{"compound": "AgCuI2", "space_group": "P3m1", "system": "(11-20) surface, 10.8 Å film", "method": "MACE-MPA-0 (machine-learned potential)", "surface energy γ [J/m²]": 0.02}
{"compound": "chromium(II) fluoride", "space_group": "P2₁/c, #14", "system": "(001) slab, t_film = 9.4 Å", "method": "DFT-PBEsol", "mean nearest-neighbor separation [Å]": 1.962, "film thickness measured between the outermost atomic centers [Å]": 8.751, "shortest interatomic distance d_min [Å]": 1.938}
{"compound": "Al₅InAs₆", "space_group": "Cm, #8", "system": "(010) slab, t_film = 18.3 Å", "method": "DFT-HSE06", "electron affinity [eV]": 4.14}
{"compound": "Sn₂SiGe₃", "space_group": "P3m1, #156", "method": "PET-MAD-S 1.6 (machine-learned potential)", "lowest ω_opt(Γ) (< 0 if imaginary) [cm-1]": 47.21}
{"compound": "gallium(II) sulfide", "space_group": "P6₃mc, #186", "system": "isolated sheet, 2-layer", "experiment": "bulk GaS (P63/mmc): smallest direct gap 2.92 eV (modulated reflectance at room temperature)", "method": "r²SCAN+D3(BJ)", "calculated minimum direct energy gap [eV]": 2.608}
{"compound": "L11 NiCu", "system": "(11-20) slab, t_film = 6.2 Å", "method": "DFT-PBEsol", "electron work function [eV]": 4.65}
{"compound": "HfTi3O8", "space_group": "Immm", "system": "Bi substituting for Ti (site 2 of 2), 1 in 9", "method": "PET-OMat-S (machine-learned potential)", "substitution energy E_sub [eV]": 6.87}
{"compound": "MgCdTe2", "space_group": "P3m1", "method": "DFT-PBEsol", "frequency of the highest optical mode at Γ in the computed cell [cm-1]": 246.9}
{"compound": "ordered In₀.₅Ga₀.₅Se₀.₅Te₀.₅", "space_group": "Cm, #8", "method": "PET-OMAD-S+D3(BJ) (machine-learned potential)", "remark": "doubtful: it relaxed to a cell whose proportions differ from the given one's by over 8%", "formation energy [eV per atom]": -0.32}
{"compound": "TiSiN₂O", "space_group": "Cm, #8", "method": "DFT-PBE", "CBM effective mass [m0]": 1.79}
{"compound": "bcc iron", "experiment": "saturation moment per atom 2.2 μB (bcc)", "method": "DFT-PBEsol", "magnetic moment per atom [μB per atom]": 2.14}
{"compound": "SnGeO4", "space_group": "Cmmm", "system": "(010) surface, 6.6 Å film", "method": "HSE06@PBE", "calculated bandgap [eV]": 2.89}
{"compound": "AuSb2", "space_group": "Pa-3", "system": "As substituting for Sb, 1 in 16", "method": "DFT-PBEsol", "cell length a [Å]": 6.644, "mean dopant–neighbour distance over the 4 closest atoms [Å]": 2.677, "relative change in volume per atom [%]": -1.237}
{"compound": "GeTiO₄", "space_group": "Cmmm, #65", "system": "(100) slab, t_film = 9.7 Å", "method": "DFT-PBE", "ionization potential (IP) [eV]": 7.44}
{"compound": "rutile titanium dioxide", "system": "(001) slab, t_film = 8.8 Å", "experiment": "TiO2 (rutile, P42/mnm): electron affinity 4 eV", "method": "DFT-HSE06", "electron affinity [eV]": 3.24}
{"compound": "ordered In₀.₅Ga₀.₅As₀.₅Sb₀.₅", "space_group": "P3m1, #156", "method": "DFT-PBE", "cell length a [Å]": 4.371, "c lattice constant [Å]": 7.263, "D_calc [g/cm3]": 5.267, "mean nearest-neighbor separation [Å]": 2.656, "Ga–neighbour distance averaged over the 4 closest atoms [Å]": 2.643, "In–neighbour distance averaged over the 4 closest atoms [Å]": 2.755}